Calculated properties

compound  space group  case  theory  result  measured
magnesium zinc telluride (MgZn₄Te₅)  I-4m2  -  MACE-MPA-0 (machine-learned potential)  lowest ω_opt(Γ) (< 0 if imaginary) 36.71 cm⁻¹  -
HfCoNiSi3  R3m  at 2 GPa  r²SCAN-L  electronic density of states near the Fermi level (within about 0.2 eV) 0.330 states/eV per atom  -
Cs₃TaO₂S₂  Imm2  -  PBEsol+U  V/N 34 Å³/atom  -
Ag-Hf-Pd compound AgHfPd₂  P4/mmm  -  HSEsol  V/N 16 Å³/atom  -
In₃Ga₄P₄As₃  R3m  -  PET-OMat-S (machine-learned potential)  elastic stiffness c44 30.50 GPa; Poisson's ratio νH in the Hill approximation 0.261; estimated Vickers hardness (empirical correlation) 5.178 GPa; isotropic aggregate VP 4.745 km s⁻¹; transverse acoustic velocity vT in polycrystalline form 2.700 km s⁻¹; θD from elastic constants 307.6 K  -
tantalum titanium nitride (TaTi₂N₃)  P6₃mc  lattice parameters set to TaW₂N₃ values  HSE  magnetic moment per atom 0.2 Bohr magnetons per atom  -
TiGeO4  Cmmm  -0.75% uniaxial strain along [001]  r²SCAN  unit-cell parameter a 6.407 Å; lattice constant b 6.437 Å; cell parameter along the c axis 2.880 Å; density ρ 5.158 g/cc; nearest-neighbor distance averaged over all atoms 1.907 Å; shortest O–neighbor distance in the first coordination shell 1.890 Å  -
zinc-blende BP  -  uniaxial [110] strain of +2%, laterally clamped  r²SCAN  nearest-neighbor distance averaged over all atoms 1.966 Å; shortest P–neighbor distance in the first coordination shell 1.966 Å; maximum first-shell bond length around phosphorus 1.985 Å  -
SrZnSbH  P3m1  -  LDA  V/N 20 Å³/atom  -
chalcopyrite ZnGeAs₂  -  under 2 GPa  r²SCAN  unit-cell parameter a 5.622 Å; cell parameter along the c axis 11.10 Å; density ρ 5.449 g/cc; nearest-neighbor distance averaged over all atoms 2.423 Å  ZnGeAs2 (chalcopyrite, I-42d) at ambient pressure: a = 5.672, c = 11.153 Å (298 K), density 5.32 g/cm³
cinnabar-type CdTe  -  +0.5% [1-100] uniaxial strain  LDA  V/N 28 Å³/atom  unstrained CdTe (F-43m): volume 34.01 Å³/atom (diffraction)
WMoSi2  P-6m2  -  SCAN  electronic density of states near the Fermi level (within about 0.2 eV) 0.324 states/eV per atom; average Fermi velocity 4.530 10⁵ m/s  -
beta-TeO₃  -  -  HLE17  computed band-gap energy 1.6 eV  band gap 3.25 eV (VF3-type rhombohedral (phase I, beta-TeO3), powder)
Ti3AuAl2  P4/mmm  -  optPBE-vdW  basal-plane ρλ 8.290 10⁻¹⁶ Ω m²; ρλ along the c-axis 17.80 10⁻¹⁶ Ω m²; Poisson's ratio νH in the Hill approximation 0.289; isotropic aggregate VP 5.477 km s⁻¹; transverse acoustic velocity vT in polycrystalline form 2.986 km s⁻¹; θD from elastic constants 389.1 K  -
titanium antimonide (TiSb₂)  I4/mmm  -  HSE  computed band-gap energy 0.0 eV  -
magnesium zinc telluride (MgZn₆Te₇)  R3m  -  PET-OMat-S (machine-learned potential)  V/N 30 Å³/atom  -